| compound | symmetry | experimental value | method | atomic volume [Å³ per atom] |
|---|---|---|---|---|
| triclinic CsBa7Ir12O36(O2) | P1 | - | r²SCAN | 15 |
| tetragonal Y2Ta3Ge4 (yttrium tantalum germanide) | P4_12_12 | - | r²SCAN | 19 |
| tetragonal ZrS (zirconium sulfide) | P4/nmm | volume = 19.88 Å³/atom (diffraction) | r2SCAN+rVV10 | 18 |
| MgSnN2 | I41/amd | - | r2SCAN+rVV10 | 11 |
| monoclinic TaAsO4 | P2_1/c | - | r²SCAN | 14 |
| NiAs-type MnSe | P63/mmc | MnSe (P63mc): volume = 24.70 Å³/atom (diffraction) | r²SCAN | 20 |
| tetragonal LiBaMgGaSiN4 | I-4 | - | r2SCAN+rVV10 | 12 |
| hexagonal Ta3InC2S2 | P6_3/mmc | - | r²SCAN | 16 |
| tetragonal NiGa2O4 (nickel gallium oxide) | P4_122 | - | r2SCAN+U | 10 |
| orthorhombic Cu18Au6TlTe (copper gold thallium telluride) | Amm2 | - | r²SCAN | 15 |
| anti-ReO3 Cu3N | - | volume = 13.87 Å³/atom (diffraction) | HSE | 14 |
| monoclinic La2HgTiO6 (lanthanum mercury titanium oxide) | P2_1/c | - | r²SCAN | 14 |
| tetragonal LaCo2B2 (lanthanum cobalt boride) | I4/mmm | - | r2SCAN+rVV10 | 13 |
| cubic TiV2O7 (titanium vanadium oxide) | Pa-3 | - | r2SCAN+U | 16 |
| ScB3C3 | P-62m | - | r²SCAN | 10 |
| tetragonal Ca2Sn5Te8 (calcium tin telluride) | P4/mmm | - | r2SCAN+rVV10 | 32 |